Calculated properties

We ran DFT (PBEsol) on CuNbO3 (P21/c) (-2% equibiaxial strain in (001)) and found that its V/N is 10.7 Å³/atom. Experiment gives unstrained CuNbO3 (C2/m) a volume of 13.54 Å³/atom (diffraction).